Calculated properties

Zn2SiO4-II, Sn substitutional on Si, 1 in 4 / HSE06@PBE / calculated maximum gap around the Fermi energy 3.973 eV / calculated E_LUMO − E_HOMO 3.973 eV; vs lab value: undoped Zn2SiO4 (willemite, R-3): band gap = 5.4 eV
HfGeSi4N8 [#6] / DFT (PBEsol) / mass per unit volume 4.810 g/cm^3 / mean distance to the closest neighbouring atom 1.762 angstrom / a 7.852 angstrom / b-axis lattice constant 3.009 angstrom / unit cell dimension c 7.871 angstrom / conventional unit-cell parameter β 118.0 degrees
Rb2PtC2 (11-20) surface [#164], 5.5 Å film / HSE06@PBE / calculated smallest direct gap 1.838 eV
Fe3Co2Pd (100) surface [#65], 8.0 Å film / EAM (force field) / surface formation energy 1.64 J m⁻²
FeCo2Ni [Pmm2] / DFT (PBE) / magnetic moment 1.55 μB per atom
CdSb-type ZnSb (010) surface, 3.8 Å film / PBE0@PBE / conduction band minimum below the vacuum level 3.25 eV
TiN [I4/mmm], neutral N vacancy, under +3.6% of biaxial strain in the (001) plane, 32-atom cell, Ti-rich / PET-OMat-S (machine-learned potential) / formation energy E_f -0.81 eV
GeSi2N4 [#6], neutral N vacancy (site 6 of 8), 28-atom cell, from the pure elements / DFT (PBEsol) / formation energy E_f 4.47 eV
L12 Au3Cu (111) surface, 9.2 Å film / EAM (force field) / surface formation energy 1.26 J m⁻²
TiWGe [P-62m], (10-10) surface, 6.1 Å film / DFT (PBEsol) / work function Φ 4.34 eV
InAlO3 [R32] / DFT (PBE) / formation energy from the elements -2.16 eV per atom
3C-SiC [F-43m], (110) surface, 9.2 Å film, hydrogen-capped / DFT (PBE) / surface energy γ relative to the bulk crystal and gas-phase H2 -0.111 J m⁻²
AuBi2 (111) surface [#225], 4.1 Å film / r2SCAN+D4 / density of states within about 0.2 eV of the Fermi energy 0.565 states/eV per atom
tetragonal AgGaS2 (110) surface, 6.0 Å film / DFT (PBEsol) / IP 6.03 eV
SrAu2 [#191], neutral Sr vacancy, 36-atom cell / DFT (PBE) / average nearest-neighbor outward relaxation at the defect site 0.017 angstrom / largest displacement magnitude among host-lattice atoms 0.084 angstrom
MgZnO2 [Cm], Li substituting for Mg, under -2% of biaxial strain in the (10-10) plane, 11.1% Li / DFT-LDA / calculated maximum gap around the Fermi energy 2.123 eV / calculated E_LUMO − E_HOMO 0.000 eV; vs lab value: Mg0.5Zn0.5O (alloy): band gap = 4.5 eV (film)
HfTaSe3Te [#6], neutral Te-on-Se antisite (site 4 of 6), 24-atom cell, from the pure elements / DFT (PBE) (remark: doubtful: it includes the strain energy of another functional's geometry) / formation energy E_f 0.93 eV
TiNbSi2 (100) surface [#71], 5.4 Å film / DFT (PBEsol) (remark: doubtful: it includes the strain energy of another functional's geometry) / surface formation energy 2.22 J m⁻²
ordered BiTe0.5Se0.5 [#156] / PBE+D3(BJ) / single-crystal elastic constant C33 52.41 GPa / single-crystal elastic constant C44 35.72 GPa
Ag2As2S3Te3 [#8] / PBE+rVV10L (remark: doubtful: it includes the strain energy of another functional's geometry) / formation energy from the elements 0.04 eV per atom
LiGaS2 (100) surface [#33], 13.1 Å film / PBE0@PBE / calculated smallest direct gap 4.363 eV; vs lab value: bulk LiGaS2 (orthorhombic Pna21): band gap = 4.15 eV (single crystal, optical absorption)
NbW2Mo2 (010) surface [#8], 6.8 Å film / DFT (PBE) / mean distance to the closest neighbouring atom 2.689 angstrom / separation of the film's two opposite outermost atomic planes 4.552 angstrom / minimum atomic pair distance r_min 2.668 angstrom
CuPt-ordered AlGaAs2 [R3m], (11-20) surface, 10.0 Å film / RPBE+D3 / calculated band gap 0.82 eV
ordered Hf0.5Zr0.5C (11-20) surface [#166], 8.3 Å film / DFT (PBE) / surface formation energy 3.40 J m⁻²